Calculated properties

At the rev-vdW-DF2 level, SnGeTe4 (Cmc2_1) (under biaxial strain of -0.75% in the (010) plane) shows a volume per atom of 30.9 Å3/atom.

According to EAM (force field), the Ti-Mo-Co compound TiMoCo6 (P-6m2) (under biaxial strain of -1.2% in the (0001) plane) has a volume per atom of 12.2 Å3/atom.

According to DFT (PBE), B3PSb2 (I-4m2) has a volume per atom of 16.1 Å3/atom.

According to LAK, TaNbAs2 (Imm2) (+1.6% biaxial strain in the (100) plane) has a volume per atom of 18.4 Å3/atom.

At the rigid-ion Morse (force field) level, Ba2ZrTiO6 (P4mm) (started as P4mm) (remark: doubtful: this method may have relaxed the cell to another structure than the given one) shows a volume per atom of 13.8 Å3/atom.

According to MACE-MPA-0 (machine-learned potential), SnGe7 (tin germanide) (R3m) (under biaxial strain of +1.5% in the (0001) plane) has a volume per atom of 25.3 Å3/atom.

According to DFT (PBEsol), CaCd2P2 (calcium cadmium phosphide) (P-3m1) (at 3 GPa) has a volume per atom of 20.8 Å3/atom. In experiments on CaCd2P2 (P-3m1) at ambient pressure, the volume is 22.28 Å³/atom (diffraction).

According to DFT-LDA, Mg2CdZnO4 (magnesium cadmium zinc oxide) (P3m1) has a volume per atom of 12.6 Å3/atom.